Simulation summary

r2SCAN run on Pb3MgS4 in Pmm2 finished: mean atomic volume = 25.4 Å3/atom
r2SCAN run on La2BiTe in Fddd finished: mean atomic volume = 35.6 Å3/atom
PBEsol run on HfAgZn6 in P4/mmm finished: mean atomic volume = 15.1 Å3/atom
r2SCAN run on CoSnF6 in I4/m, spins alternating (101) planes (remark: doubtful: the cells may differ in a second way, such as a distortion that only some of them made, so their differences needn't come from the stated change) finished: mean atomic volume = 13.3 Å3/atom; vs expt.: CoSnF6 (R-3): volume = 13.65 Å³/atom (diffraction)
r2SCAN run on Ti2Cu3Ga in Cmmm (remark: doubtful) finished: mean atomic volume = 13.9 Å3/atom
SevenNet-l3i5 (machine-learned potential) run on NbRuCo in P6_3/mmc finished: mean atomic volume = 14.0 Å3/atom
HSE03 run on Ti3V3C4 in P3m1 finished: mean atomic volume = 11.2 Å3/atom
HSE06 run on tetragonal silicon(IV) sulfide in I-42d, external pressure of 6 GPa finished: mean atomic volume = 19.2 Å3/atom; vs expt.: SiS2 (I-42d) at ambient pressure: volume = 21.34 Å³/atom (diffraction)
GFN1-xTB (tight binding) run on Si2C3 in R3m, at 4 GPa (remark: doubtful: it relaxed to a cell whose proportions differ from the given one's by over 8%) finished: mean atomic volume = 10.2 Å3/atom
r2SCAN+SOC run on Hf2V3Rh in R-3m, +0.5% biaxial strain in the (0001) plane finished: mean atomic volume = 16.2 Å3/atom
HSE06 run on K4NiPdS4 in C2/m, (001) plane strained biaxially by -3.6% finished: mean atomic volume = 22.6 Å3/atom
r2SCAN run on BaMoW2Se3 in P2_1/m finished: mean atomic volume = 22.8 Å3/atom
PBEsol run on CaVIrGe2 in I-4m2 finished: mean atomic volume = 17.6 Å3/atom
HSE06 run on cubic CaSiO3 perovskite in Pm-3m, -1.5% biaxial strain in the (001) plane finished: mean atomic volume = 8.9 Å3/atom; vs expt.: unstrained CaSiO3 (P-1): volume = 13.26 Å³/atom (diffraction)
PET-MAD-S 1.6+D3(BJ) (machine-learned potential) run on As4Se2S3 in C2/c, -2.4% strain applied along the [100] axis finished: mean atomic volume = 25.2 Å3/atom
MACE-MPA-0 (machine-learned potential) run on MnNi4 in I4/m finished: mean atomic volume = 11.3 Å3/atom
HSE06 run on Ca2MoO5 in C2, (001) plane strained biaxially by -1.5% finished: mean atomic volume = 14.9 Å3/atom
HSE06+D3 run on C6H4INO in P2_1 finished: mean atomic volume = 13.6 Å3/atom
PBEsol run on Co6Ga2Al in C2/m finished: mean atomic volume = 11.4 Å3/atom
r2SCAN run on Rh5PtNi4 in P3m1, -1.2% uniaxial strain along [0001] (remark: doubtful) finished: mean atomic volume = 12.9 Å3/atom
mBEEF run on SrLa3Mg4 in P4/mmm finished: mean atomic volume = 32.1 Å3/atom
PBEsol run on CaNiSi2 in P6_3/mmc, +2% strain applied along the [0001] axis finished: mean atomic volume = 17.1 Å3/atom
PBEsol run on K2CdSiTe4 in I-42m, I-42m ordering, 100% unlike pairs finished: mean atomic volume = 31.9 Å3/atom
r2SCAN-L run on RuAsSe in P2_1, (001) plane strained biaxially by +3% finished: mean atomic volume = 18.9 Å3/atom
LDA run on zinc-blende SiGe, -3.6% strain applied along the [001] axis finished: mean atomic volume = 20.4 Å3/atom
HSE06 run on BaRh3Sn2 in P6/mmm, (11-20) plane strained biaxially by -2% finished: mean atomic volume = 20.4 Å3/atom
rMS-RPBEl run on ZrTe in P-6m2 finished: mean atomic volume = 23.9 Å3/atom; vs expt.: volume = 23.68 Å³/atom (diffraction)
PET-OMat-S (machine-learned potential) run on BaAlBr6 in Fm-3m, external pressure of 6 GPa finished: mean atomic volume = 37.9 Å3/atom
PBEsol run on Al7NP6 in I-4m2 finished: mean atomic volume = 18.6 Å3/atom
LDA run on Sb2Se2Te in R-3m, -2% strain applied along the [11-20] axis finished: mean atomic volume = 26.9 Å3/atom; vs expt.: unstrained Sb2Se2Te (R3m): volume = 28.79 Å³/atom (diffraction)
HSE06 run on In2AsPS6 in Imm2 finished: mean atomic volume = 26.8 Å3/atom
PET-OMAD-S+D3(BJ) (machine-learned potential) run on Li4NI in P4/nmm finished: mean atomic volume = 18.4 Å3/atom